{"formula": "rosiaite (PbSb2O6)", "case": "(0001)-plane biaxial strain: -1.5%", "xc": "DFT-r2SCAN", "mean electron effective mass [m_e]": 0.40}
{"formula": "orthorhombic CsPbBr3", "case": "(010)-plane biaxial strain: -1%", "xc": "DFT-r2SCAN", "mean electron effective mass [m_e]": 0.71}
{"formula": "pyrite-type MnTe2", "sg": "Pa-3", "measured": "ordered moment 5 μB (cubic, for Mn, 4.2 K)", "xc": "DFT-HSE06", "largest spin moment on one atom [μB]": 4.503}
{"formula": "BeZnTe2", "sg": "Pm", "case": "Pm order with 50% unlike pairs", "xc": "HSEsol", "calculated band gap [eV]": 2.52}
{"formula": "PbCdSTe", "sg": "R3m", "case": "(0001)-plane biaxial strain: +3%", "xc": "DFT-HSE06", "volume [Å³/atom]": 27.9}
{"formula": "K3VTe4", "sg": "I-43m", "xc": "DFT-PBEsol", "calculated smallest direct gap [eV]": 0.476}
{"formula": "wurtzite-stannite Cu2CdGeS4", "case": "-1.6% axial strain in the [001] direction", "xc": "DFT-PBEsol", "mean electron effective mass [m_e]": 0.10}
{"formula": "Sr3Bi2Te6", "sg": "R-3m", "xc": "rev-vdW-DF2", "mean electron effective mass [m_e]": 0.19}
{"formula": "WHf3S4Se4", "sg": "Cm", "case": "Cm ordering, 33% unlike pairs", "xc": "PET-MAD-S 1.6 (machine-learned potential)", "transverse speed of sound in a polycrystal [km/s]": 2.019, "elastic Debye temperature [K]": 234.3}
{"formula": "HgAl2Te4", "sg": "P-42m", "xc": "DFT (LDA)", "formation energy [eV/atom]": -0.34}
{"formula": "TiCo4Al3", "sg": "P4/mmm", "case": "(110)-plane biaxial strain: +2.4%, cell clamped out of plane", "xc": "DFT-r2SCAN", "remark": "doubtful: the average over energy may be far from the value at the Fermi level itself, and can even change the other way", "density of states within about 0.2 eV of the Fermi level [states/eV per atom]": 0.604}
{"formula": "C18H10Cl2O2S2", "sg": "P-1", "case": "at 8 GPa", "measured": "C18H10Cl2O2S2 (P-1) at ambient pressure: optical gap 2.08 eV (295 K, optical spectroscopy)", "xc": "rVV10", "calculated smallest direct gap [eV]": 1.020}
{"formula": "RuCu5Al4", "sg": "P3m1", "xc": "r²SCAN+rVV10", "density of states within about 0.2 eV of the Fermi level [states/eV per atom]": 0.391, "spin polarisation near the Fermi level [%]": 1.61, "largest spin moment on one atom [μB]": 1.035}
{"formula": "Y2MnS4", "sg": "Cmc21", "case": "spins alternating (001) planes", "xc": "DFT-HSE06", "calculated smallest direct gap [eV]": 1.788, "largest spin moment on one atom [μB]": 4.461}
{"formula": "YScIn6", "sg": "P4/mmm", "xc": "DFT-HSE06", "density of states within about 0.2 eV of the Fermi level [states/eV per atom]": 0.383}
{"formula": "Pb2SeS3", "sg": "Pmc21", "xc": "DFT-r2SCAN", "remark": "doubtful: the gap is so narrow that the bands may be inverted", "mean electron effective mass [m_e]": 0.16}
{"formula": "Ti2PtCuAl2", "sg": "P-6m2", "case": "-2.4% axial strain in the [1-100] direction", "xc": "DFT-r2SCAN", "mean transverse strain [%]": 0.878}
{"formula": "Nb3Si4C7", "sg": "R3m", "xc": "SevenNet-0 (machine-learned potential)", "remark": "without LO-TO splitting", "highest zone-center phonon frequency [cm-1]": 823}
{"formula": "Cu4GeSb3", "sg": "Pm-3m", "xc": "DFT-r2SCAN", "formation energy [eV/atom]": 0.25}
{"formula": "La2BiTe", "sg": "Cmme", "xc": "DFT-PBEsol", "bulk modulus [GPa]": 57}
{"formula": "Nb5Ta4Co", "sg": "P4/mmm", "xc": "DFT-PBEsol", "formation energy [eV/atom]": -0.01}
{"formula": "Si5Ge4Sn", "sg": "Imm2", "case": "-2.4% uniaxial strain along [001]", "xc": "GFN1-xTB (tight binding)", "volume [Å³/atom]": 23.6}
{"formula": "Sr2Ga2Bi", "sg": "Cmmm", "case": "(001)-plane biaxial strain: +2%", "xc": "HSEsol+SOC", "density of states within about 0.2 eV of the Fermi level [states/eV per atom]": 0.447, "energy relative to the unstrained cell [meV/atom]": 5.706, "mean in-plane stress, positive in tension [GPa]": 1.468}
{"formula": "HfGa12", "sg": "Fm-3m", "xc": "PET-OMAD-S (machine-learned potential)", "remark": "without LO-TO splitting", "highest zone-center phonon frequency [cm-1]": 316}